DFT results

Compound, Symmetry, System, Functional, Remark, ω_max(Γ) [1/cm], experiment
La3O2S, P-3m1, -, MACE-MPA-0 (machine-learned potential), without LO-TO splitting, 284, -
La2SeO5, Aem2, -, GGA-PBEsol, without LO-TO splitting, 793, -
ε-indium monoselenide, #187, +1% axial strain in the [11-20] direction, DFT-LDA, without LO-TO splitting, 230, unstrained InSe (P-6m2): highest zone-centre phonon 226 cm⁻¹ (Raman scattering)
Mg2HgZnS4 (magnesium mercury zinc sulfide), #156, -, r²SCAN, without LO-TO splitting, 385, -